{"formula": "monoclinic BrKO2Se", "sg": "P21/m", "xc": "HSE06", "remark": "doubtful", "hole effective mass (harmonic mean over directions) [m_e]": 0.973}
{"formula": "triclinic Br5ClIn2Tl2", "sg": "P1", "xc": "r2SCAN", "Θ_D (elastic) [K]": 87.46}
{"formula": "Pt2P3N", "sg": "P21", "xc": "PBEsol", "S-wave velocity of the polycrystalline material [km s⁻¹]": 3.304, "Θ_D (elastic) [K]": 454.9}
{"formula": "triclinic Br5ClLuRb3", "sg": "P1", "xc": "HSE06", "enthalpy of mixing ΔH_mix from the R-3 end members Rb3LuCl6 and Rb3LuBr6 [meV atom⁻¹]": -1.598}
{"formula": "orthorhombic BNb", "sg": "Pnma", "xc": "LDA", "V/N [Å³/atom]": 11, "measured": "BNb (Cmcm): volume 11.39 Å³/atom (diffraction)"}
{"formula": "monoclinic Fe5Ir", "sg": "C2/m", "xc": "MACE-MPA-0 (machine-learned potential)", "polycrystalline shear modulus in the Voigt-Reuss-Hill approximation [GPa]": 88.12, "modulus of elasticity (Hill average) [GPa]": 230.3, "VRH Poisson's ratio": 0.307, "longitudinal wave velocity of the polycrystalline aggregate [km s⁻¹]": 5.506, "S-wave velocity of the polycrystalline material [km s⁻¹]": 2.908, "Θ_D (elastic) [K]": 416.8}
{"formula": "trigonal O6SSrW", "sg": "P3", "xc": "SevenNet-0 (machine-learned potential)", "V/N [Å³/atom]": 15}
{"formula": "zinc-blende MgTe", "case": "uniaxial strain ε = -1% along [001]", "xc": "PBEsol+D3(BJ)-ATM", "V/N [Å³/atom]": 32, "measured": "unstrained MgTe (P63mc): volume 32.42 Å³/atom (diffraction)"}
{"formula": "trigonal BaLaP2Pd2", "sg": "P-3m1", "case": "under 1.5 GPa", "xc": "r2SCAN", "electronic DOS in a window of about ±0.2 eV centered on the Fermi energy [states/eV per atom]": 0.246}
{"formula": "tetragonal In2N4ScY", "sg": "P4mm", "xc": "PBEsol", "polycrystalline shear modulus in the Voigt-Reuss-Hill approximation [GPa]": 108.6, "modulus of elasticity (Hill average) [GPa]": 270.9, "elastic stiffness constant C11 [GPa]": 328.0, "elastic stiffness constant C12 [GPa]": 72.79, "elastic stiffness constant C13 [GPa]": 127.1}
{"formula": "trigonal HgMg2O6Zn3", "sg": "P3m1", "xc": "HSE06", "formation energy from the elements [eV atom⁻¹]": -1.7}
{"formula": "tetragonal Au2BaGa2", "sg": "I4/mmm", "xc": "SevenNet-0 (machine-learned potential)", "lowest ω_opt(Γ) (< 0 if imaginary) [cm⁻¹]": 45.18}
{"formula": "chalcopyrite P2SnZn", "case": "+0.8% (100) biaxial strain", "xc": "r2SCAN", "calculated minimum direct band gap [eV]": 1.150, "measured": "unstrained P2SnZn (I-42d): band gap 1.45 eV (298 K)"}
{"formula": "tetragonal CaMg6Y", "sg": "P4/mmm", "xc": "r2SCAN", "V/N [Å³/atom]": 26}
{"formula": "orthorhombic BeCd2S2Se", "sg": "Imm2", "xc": "DD-r2SCANH", "calculated energy gap [eV]": 2.8}
{"formula": "hexagonal B6Sc2Ti", "sg": "P6/mmm", "xc": "r2SCAN", "V/N [Å³/atom]": 10}
{"formula": "trigonal As4B3Ga3Sb2", "sg": "P3m1", "xc": "r2SCAN", "V/N [Å³/atom]": 20}
{"formula": "tetragonal Ge3Si5", "sg": "I-42m", "xc": "LDA", "V/N [Å³/atom]": 21}
{"formula": "monoclinic As4CdSr4Zn", "sg": "Cm", "xc": "rev-vdW-DF2", "remark": "doubtful: it includes the strain energy of another functional's geometry", "formation energy from the elements [eV atom⁻¹]": -1.0}
{"formula": "monoclinic GeSe4Sn3", "sg": "Cm", "case": "under 1.5 GPa", "xc": "r2SCAN", "V/N [Å³/atom]": 30}
{"formula": "rhombohedral Be3SeTe4Zn2", "sg": "R3m", "case": "uniaxial strain ε = -1.5% along [11-20]", "xc": "PBEsol", "unit-cell parameter c [Å]": 49.54, "crystal density [g/cc]": 5.386, "average distance from each atom to its closest neighbor [Å]": 2.400, "shortest Zn–X distance (X in the first shell) [Å]": 2.453, "distance from Zn to its farthest first-shell neighbor [Å]": 2.620, "average transverse strain [%]": 0.361}
{"formula": "rhombohedral NiSn2", "sg": "R-3m", "case": "constrained to the AuSn2 lattice", "xc": "HSE06", "calculated energy gap [eV]": 0.0}
{"formula": "HfAlS", "sg": "P4/nmm", "xc": "PET-OMAD-S (machine-learned potential)", "K_0 [GPa]": 123}
{"formula": "monoclinic Ag6AsPS8", "sg": "Pm", "case": "uniaxial strain ε = -1.6% along [100]", "xc": "DD-PBE0", "calculated energy gap [eV]": 1.8}
{"formula": "rhombohedral Al2In3P2Sb3", "sg": "R3m", "xc": "LDA", "lowest ω_opt(Γ) (< 0 if imaginary) [cm⁻¹]": 28.22}
{"formula": "hexagonal Ga2PtRuTi2", "sg": "P-6m2", "xc": "r2SCAN+SOC", "V/N [Å³/atom]": 15}
{"formula": "tetragonal BaBiLi", "sg": "P4/nmm", "xc": "vdW-DF3-opt1", "V/N [Å³/atom]": 32}
{"formula": "rhombohedral Te2Zr", "sg": "R-3m", "xc": "optB86b-vdW", "electronic DOS in a window of about ±0.2 eV centered on the Fermi energy [states/eV per atom]": 0.323, "average Fermi velocity [10⁵ m/s]": 5.045}
{"formula": "trigonal C3MoNbTa", "sg": "P-3m1", "xc": "PBEsol", "remark": "without LO-TO splitting", "highest optical phonon frequency at Γ [cm⁻¹]": 685}
{"formula": "zinc-blende MgSe", "sg": "F-43m", "case": "+1.2% (001) biaxial strain", "xc": "WC", "calculated energy gap [eV]": 2.5, "measured": "unstrained MgSe (zinc blende, F-43m): band gap 4.05 eV (300 K)"}
{"formula": "InGaAl2N4", "sg": "C2/m", "case": "at 8 GPa", "xc": "HSE06", "calculated minimum direct band gap [eV]": 3.820}
{"formula": "hexagonal CuMg2", "sg": "P63/mmc", "xc": "AM05", "electronic DOS in a window of about ±0.2 eV centered on the Fermi energy [states/eV per atom]": 0.302}